Simulation summary

Within Boltzmann equation in r²SCAN, β-dibarium titanate is found to have an off-diagonal share of the lattice thermal conductivity at 300 K from r2SCAN Boltzmann transport of 29.37 %, a ratio of largest to smallest principal lattice thermal conductivity at 300 K from the phonon Boltzmann equation at the r²SCAN level of 1.48, a lattice thermal conductivity along the least conductive direction at 300 K (BTE, r2SCAN) of 1.05 W m⁻¹ K⁻¹, a mean relative phonon linewidth at 300 K (BTE, r2SCAN) of 4.85 % and an orientationally averaged κ_lat at 300 K from r2SCAN of 1.25 W m⁻¹ K⁻¹.

Within Boltzmann equation in r²SCAN, Cu2ZnSiSeS3 (Cm) is found to have an off-diagonal share of the lattice thermal conductivity at 300 K from r2SCAN Boltzmann transport of 1.70 %, a κ_L,max/κ_L,min (r2SCAN, 300 K) of 1.15, a minimum over directions of the r2SCAN lattice thermal conductivity (LTC) at 300 K of 6.47 W m⁻¹ K⁻¹, a mean relative phonon linewidth at 300 K (r2SCAN) of 2.5 % and a κ_l,avg (300 K, phonon BTE, r2SCAN) of 6.82 W m⁻¹ K⁻¹.

rock-salt manganous sulfide was studied in Boltzmann equation in r²SCAN, where its off-diagonal share of the lattice thermal conductivity at 300 K from r2SCAN Boltzmann transport equals 3.28 % and its mean relative phonon linewidth at 300 K (BTE, r2SCAN) equals 6.56 %.

Within Boltzmann equation in r²SCAN, Sc2MgO4 (Fd-3m, no. 227) is found to have an off-diagonal share of the lattice thermal conductivity at 300 K from r2SCAN Boltzmann transport of 3.08 %, a ratio of largest to smallest principal lattice thermal conductivity at 300 K from the phonon Boltzmann equation at the r²SCAN level of 1.00, a lattice thermal conductivity along the least conductive direction at 300 K (BTE, r2SCAN) of 23.13 W m⁻¹ K⁻¹, a mean relative phonon linewidth at 300 K (BTE, r2SCAN) of 1.13 % and an orientationally averaged κ_lat at 300 K from r2SCAN of 23.13 W m⁻¹ K⁻¹.

Within Boltzmann equation in r²SCAN, Ga5AgS8 (P-42m, no. 111) is found to have an off-diagonal share of the lattice thermal conductivity at 300 K from r2SCAN Boltzmann transport of 3.87 %, a ratio of largest to smallest principal lattice thermal conductivity at 300 K from the phonon Boltzmann equation at the r²SCAN level of 3.91, a lattice thermal conductivity along the least conductive direction at 300 K (BTE, r2SCAN) of 1.36 W m⁻¹ K⁻¹, a mean relative phonon linewidth at 300 K (BTE, r2SCAN) of 1.74 % and an orientationally averaged κ_lat at 300 K from r2SCAN of 3.98 W m⁻¹ K⁻¹.

Within Boltzmann equation in r²SCAN+rVV10, Zn3MgTe4 (I-42m, no. 121) is found to have an off-diagonal share of the lattice thermal conductivity at 300 K from r2SCAN Boltzmann transport of 0.71 %, a ratio of largest to smallest principal lattice thermal conductivity at 300 K from the phonon Boltzmann equation at the r²SCAN level of 1.03, a lattice thermal conductivity along the least conductive direction at 300 K (BTE, r2SCAN) of 12.75 W m⁻¹ K⁻¹, a mean relative phonon linewidth at 300 K (BTE, r2SCAN) of 1.03 % and a κ_l,avg (300 K, phonon BTE, r2SCAN) of 13.02 W m⁻¹ K⁻¹.

rhombohedral BiAlO3 (R3c) was studied in Boltzmann equation in r²SCAN+rVV10, where its off-diagonal share of the lattice thermal conductivity at 300 K from r2SCAN Boltzmann transport equals 11.97 %, its ratio of largest to smallest principal lattice thermal conductivity at 300 K from the phonon Boltzmann equation at the r²SCAN level equals 1.09, its lattice thermal conductivity along the least conductive direction at 300 K (BTE, r2SCAN) equals 4.99 W m⁻¹ K⁻¹, its mean relative phonon linewidth at 300 K (BTE, r2SCAN) equals 3.55 % and its average lattice thermal conductivity at 300 K (r2SCAN+rVV10) equals 5.1 W m⁻¹ K⁻¹.

ilmenite NaSbO3 (R-3) was studied in Boltzmann equation in r²SCAN+rVV10, where its off-diagonal share of the lattice thermal conductivity at 300 K from r2SCAN Boltzmann transport equals 2.06 %, its ratio of largest to smallest principal lattice thermal conductivity at 300 K from the phonon Boltzmann equation at the r²SCAN level equals 3.82, its lattice thermal conductivity along the least conductive direction at 300 K (BTE, r2SCAN) equals 3.34 W m⁻¹ K⁻¹, its mean relative phonon linewidth at 300 K (BTE, r2SCAN) equals 1.29 %, its κ_l,avg (300 K, phonon BTE, r2SCAN) equals 9.62 W m⁻¹ K⁻¹ and its average lattice thermal conductivity at 300 K for a grain size of 20 nm (r2SCAN+rVV10) equals 3.5 W m⁻¹ K⁻¹.

Measurements on CaZrO3 (Pnma) find a thermal conductivity of 4.6 W/(m K) (commercial dielectric ceramic grade). orthorhombic CaZrO3 (Pnma) was studied in Boltzmann equation in r²SCAN, where its off-diagonal share of the lattice thermal conductivity at 300 K from r2SCAN Boltzmann transport equals 15.44 %, its ratio of largest to smallest principal lattice thermal conductivity at 300 K from the phonon Boltzmann equation at the r²SCAN level equals 1.17, its lattice thermal conductivity along the least conductive direction at 300 K (BTE, r2SCAN) equals 3.96 W m⁻¹ K⁻¹, its mean relative phonon linewidth at 300 K (BTE, r2SCAN) equals 2.85 % and its orientationally averaged κ_lat at 300 K from r2SCAN equals 4.3 W m⁻¹ K⁻¹.

SnGa4Sb2Te (I-42m, no. 121) was studied in Boltzmann equation in r²SCAN, where its off-diagonal share of the lattice thermal conductivity at 300 K from r2SCAN Boltzmann transport equals 0.99 %, its ratio of largest to smallest principal lattice thermal conductivity at 300 K from the phonon Boltzmann equation at the r²SCAN level equals 1.12, its lattice thermal conductivity along the least conductive direction at 300 K (BTE, r2SCAN) equals 12.64 W m⁻¹ K⁻¹, its mean relative phonon linewidth at 300 K (BTE, r2SCAN) equals 0.71 % and its orientationally averaged κ_lat at 300 K from r2SCAN equals 13.7 W m⁻¹ K⁻¹.

In the lab, ZnAl2O4 (Fd-3m) shows a thermal conductivity of 27.3 W/(m K) (ceramic, 97.0% dense, xenon flash). Within Boltzmann equation in r²SCAN, zinc aluminate spinel is found to have an off-diagonal share of the lattice thermal conductivity at 300 K from r2SCAN Boltzmann transport of 3.32 %, a ratio of largest to smallest principal lattice thermal conductivity at 300 K from the phonon Boltzmann equation at the r²SCAN level of 1.00, a lattice thermal conductivity along the least conductive direction at 300 K (BTE, r2SCAN) of 29.18 W m⁻¹ K⁻¹, a mean relative phonon linewidth at 300 K (BTE, r2SCAN) of 0.80 % and a κ_l,avg (300 K, phonon BTE, r2SCAN) of 29.18 W m⁻¹ K⁻¹.

Ag2GaAlSe2S2 (C2) was studied in Boltzmann equation in r²SCAN, where its off-diagonal share of the lattice thermal conductivity at 300 K from r2SCAN Boltzmann transport equals 22.67 %, its ratio of largest to smallest principal lattice thermal conductivity at 300 K from the phonon Boltzmann equation at the r²SCAN level equals 1.52, its lattice thermal conductivity along the least conductive direction at 300 K (BTE, r2SCAN) equals 0.48 W m⁻¹ K⁻¹, its mean relative phonon linewidth at 300 K (BTE, r2SCAN) equals 5.38 % and its orientationally averaged κ_lat at 300 K from r2SCAN equals 0.574 W m⁻¹ K⁻¹.

ZrIrBi (F-43m) was studied in Boltzmann equation in r²SCAN, where its off-diagonal share of the lattice thermal conductivity at 300 K from r2SCAN Boltzmann transport equals 0.28 %, its ratio of largest to smallest principal lattice thermal conductivity at 300 K from the phonon Boltzmann equation at the r²SCAN level equals 1.00, its lattice thermal conductivity along the least conductive direction at 300 K (BTE, r2SCAN) equals 12.53 W m⁻¹ K⁻¹, its mean relative phonon linewidth at 300 K (BTE, r2SCAN) equals 0.48 % and its orientationally averaged κ_lat at 300 K from r2SCAN equals 12.5 W m⁻¹ K⁻¹.

Within Boltzmann equation in r²SCAN, Ag2B2Te3Se (C2, no. 5) is found to have an off-diagonal share of the lattice thermal conductivity at 300 K from r2SCAN Boltzmann transport of 21.61 %, a ratio of largest to smallest principal lattice thermal conductivity at 300 K from the phonon Boltzmann equation at the r²SCAN level of 1.37, a lattice thermal conductivity along the least conductive direction at 300 K (BTE, r2SCAN) of 0.61 W m⁻¹ K⁻¹, a mean relative phonon linewidth at 300 K (BTE, r2SCAN) of 4.45 % and an orientationally averaged κ_lat at 300 K from r2SCAN of 0.752 W m⁻¹ K⁻¹.

In the lab, MgSiN2 (Pna21) shows a thermal conductivity of 21.9 W/(m K) (ceramic). orthorhombic MgSiN2 (Pna21) was studied in Boltzmann equation in r²SCAN, where its off-diagonal share of the lattice thermal conductivity at 300 K from r2SCAN Boltzmann transport equals 1.00 %, its ratio of largest to smallest principal lattice thermal conductivity at 300 K from the phonon Boltzmann equation at the r²SCAN level equals 1.13, its minimum over directions of the r2SCAN lattice thermal conductivity (LTC) at 300 K equals 53.6 W m⁻¹ K⁻¹, its mean relative phonon linewidth at 300 K (BTE, r2SCAN) equals 0.40 % and its κ_l,avg (300 K, phonon BTE, r2SCAN) equals 58.30 W m⁻¹ K⁻¹.

OsGe (P2_13, no. 198) was studied in Boltzmann equation in r²SCAN, where its off-diagonal share of the lattice thermal conductivity at 300 K from r2SCAN Boltzmann transport equals 0.96 %, its ratio of largest to smallest principal lattice thermal conductivity at 300 K from the phonon Boltzmann equation at the r²SCAN level equals 1.00, its lattice thermal conductivity along the least conductive direction at 300 K (BTE, r2SCAN) equals 9.03 W m⁻¹ K⁻¹, its mean relative phonon linewidth at 300 K (BTE, r2SCAN) equals 0.70 % and its orientationally averaged κ_lat at 300 K from r2SCAN equals 9 W m⁻¹ K⁻¹.

BiScTe3 (R3m) was studied in Boltzmann equation in r²SCAN+rVV10 (remark: relaxed again to a volume 8% larger than its try's), where its off-diagonal share of the lattice thermal conductivity at 300 K from r2SCAN Boltzmann transport equals 2.13 %, its ratio of largest to smallest principal lattice thermal conductivity at 300 K from the phonon Boltzmann equation at the r²SCAN level equals 3.11, its minimum over directions of the lattice thermal conductivity (LTC) at 300 K using r²SCAN with a dispersion correction equals 0.971 W m⁻¹ K⁻¹, its mode-averaged phonon linewidth normalized by frequency at 300 K in r2SCAN with van der Waals corrections equals 1.8 % and its κ_l,avg (300 K, phonon BTE, r2SCAN) equals 2.34 W m⁻¹ K⁻¹.

Within Boltzmann equation in r²SCAN, Ni3Nb2Se8 (Pbam, no. 55) is found to have an off-diagonal share of the lattice thermal conductivity at 300 K from r2SCAN Boltzmann transport of 1.25 %, a ratio of largest to smallest principal lattice thermal conductivity at 300 K from the phonon Boltzmann equation at the r²SCAN level of 7.07, a lattice thermal conductivity along the least conductive direction at 300 K (BTE, r2SCAN) of 2.60 W m⁻¹ K⁻¹, a mean relative phonon linewidth at 300 K (BTE, r2SCAN) of 0.67 % and a κ_l,avg (300 K, phonon BTE, r2SCAN) of 8.33 W m⁻¹ K⁻¹.

Experiment gives GaP (F-43m) a thermal conductivity of 77 W/(m K) (300 K, handbook value). Within Boltzmann equation in r²SCAN, zinc-blende GaP (F-43m) is found to have an off-diagonal share of the lattice thermal conductivity at 300 K from r2SCAN Boltzmann transport of 0.40 %, a ratio of largest to smallest principal lattice thermal conductivity at 300 K from the phonon Boltzmann equation at the r²SCAN level of 1.00, a lattice thermal conductivity along the least conductive direction at 300 K (BTE, r2SCAN) of 102.30 W m⁻¹ K⁻¹, a mean relative phonon linewidth at 300 K (BTE, r2SCAN) of 0.59 % and an orientationally averaged κ_lat at 300 K from r2SCAN of 102.3 W m⁻¹ K⁻¹.

Within Boltzmann equation in r²SCAN, Ga2MgSiN4 (I-42m, no. 121) is found to have an off-diagonal share of the lattice thermal conductivity at 300 K from r2SCAN Boltzmann transport of 0.16 %, a ratio of largest to smallest principal lattice thermal conductivity at 300 K from the phonon Boltzmann equation at the r²SCAN level of 1.10, a minimum over directions of the r2SCAN lattice thermal conductivity (LTC) at 300 K of 81.0 W m⁻¹ K⁻¹, a mean relative phonon linewidth at 300 K (BTE, r2SCAN) of 0.37 % and a κ_l,avg (300 K, phonon BTE, r2SCAN) of 86.24 W m⁻¹ K⁻¹.

Within Boltzmann equation in r²SCAN+rVV10, CdZn3O4 (P-43m) is found to have an off-diagonal share of the lattice thermal conductivity at 300 K from r2SCAN Boltzmann transport of 1.77 %, a ratio of largest to smallest principal lattice thermal conductivity at 300 K from the phonon Boltzmann equation at the r²SCAN level of 1.00, a lattice thermal conductivity along the least conductive direction at 300 K (BTE, r2SCAN) of 15.84 W m⁻¹ K⁻¹, a mean relative phonon linewidth at 300 K (BTE, r2SCAN) of 0.94 % and a κ_l,avg (300 K, phonon BTE, r2SCAN) of 15.84 W m⁻¹ K⁻¹.

Ag2GaAlS4 (I-4) was studied in Boltzmann equation in r²SCAN, where its off-diagonal share of the lattice thermal conductivity at 300 K from r2SCAN Boltzmann transport equals 12.89 %, its ratio of largest to smallest principal lattice thermal conductivity at 300 K from the phonon Boltzmann equation at the r²SCAN level equals 1.28, its lattice thermal conductivity along the least conductive direction at 300 K (BTE, r2SCAN) equals 0.82 W m⁻¹ K⁻¹, its mean relative phonon linewidth at 300 K (BTE, r2SCAN) equals 3.79 % and its orientationally averaged κ_lat at 300 K from r2SCAN equals 0.965 W m⁻¹ K⁻¹.

Within Boltzmann equation in r²SCAN, AlGaCu2Se4 (I-4, no. 82) is found to have an off-diagonal share of the lattice thermal conductivity at 300 K from r2SCAN Boltzmann transport of 1.45 %, a ratio of largest to smallest principal lattice thermal conductivity at 300 K from the phonon Boltzmann equation at the r²SCAN level of 1.00, a lattice thermal conductivity along the least conductive direction at 300 K (BTE, r2SCAN) of 6.80 W m⁻¹ K⁻¹, a mean relative phonon linewidth at 300 K (BTE, r2SCAN) of 1.73 % and an orientationally averaged κ_lat at 300 K from r2SCAN of 6.81 W m⁻¹ K⁻¹.

Cs2RbAg3P2 (R-3m) was studied in Boltzmann equation in r²SCAN+rVV10, where its off-diagonal share of the lattice thermal conductivity at 300 K from r2SCAN Boltzmann transport equals 28.15 %, its ratio of largest to smallest principal lattice thermal conductivity at 300 K from the phonon Boltzmann equation at the r²SCAN level equals 1.18, its lattice thermal conductivity along the least conductive direction at 300 K (BTE, r2SCAN) equals 0.45 W m⁻¹ K⁻¹, its mean relative phonon linewidth at 300 K (BTE, r2SCAN) equals 6.46 % and its κ_l,avg (300 K, phonon BTE, r2SCAN) equals 0.51 W m⁻¹ K⁻¹.